Computed values

* Bi₂S₃ (bismuth sulfide) (space group No. 56), (001) plane strained biaxially by +1.6%: DFT (r2SCAN) (remark: doubtful) average electron effective mass 0.36 m0 [lab value: Bi2S3 (Pnma): electron mass 0.76 m_e (polycrystal, 3.4e+19 carriers per cm³, 295 K)]
* Ag₂Ba₂Te₂Se (space group No. 12): DFT (r2SCAN) (remark: doubtful) average electron effective mass 0.53 m0
* AlHg₂LiSe₄ (space group No. 82): TASK average electron effective mass 0.23 m0
* C₁₄H₁₄N₄O₆ (space group No. 2), -1.2% strain applied along the [010] axis: r2SCAN+D3(BJ) average electron effective mass 4.25 m0
* Mg2In2O5 (space group P63/mmc): WC average electron effective mass 0.24 m0
* BaSiO3 (space group R-3m), +0.75% biaxial strain in the (0001) plane: TM average electron effective mass 0.41 m0
* PtSeO₄ (space group No. 63), 2.5 GPa: r2SCAN+rVV10 average electron effective mass 0.51 m0
* C4H5N3Te (space group P-1): SOGGA11 (remark: doubtful) average electron effective mass 2.21 m0
* Mo2S2SeTe, sheet, +0.8% biaxial strain in its plane: DFT (PBEsol) average electron effective mass 0.54 m0
* Al₈GaInAs₄P₆ (space group No. 6), (001) plane strained biaxially by -1.5%: DFT (r2SCAN) (remark: doubtful) average electron effective mass 0.34 m0
* ordered Sn₀.₅Ge₀.₅Se₂ (space group No. 112): DFT (PBEsol) average electron effective mass 0.11 m0
* hexagonal diamond silicon (space group No. 194), shear strain of +0.75% between the [0001] and [11̄00] directions: DFT (LDA) (remark: doubtful: the gap is so narrow that the bands may be inverted) average electron effective mass 0.27 m0 [lab value: unstrained Si (phase not stated): electron mass 0.19 m_e (light electrons (smaller of two masses))]